Computed values

| Compound | Space group | System | observed | Theory | Volume [Å³ per atom] |
|---|---|---|---|---|---|
| nitratine (NaNO3) | R-3c, No. 167 | - | volume = 12.50 Å³/atom (diffraction) | PBE | 13.1 |
| 2H-Ge | - | - | Ge (Fd-3m): volume = 22.63 Å³/atom (298 K, diffraction) | PET-MAD-S 1.6 (machine-learned potential) | 23.0 |
| SnIn2CuO6 | P-6m2, No. 187 | at 10 GPa | - | PBEsol | 11.9 |
| HfC | R3m, No. 160 | - | - | PBE | 15.9 |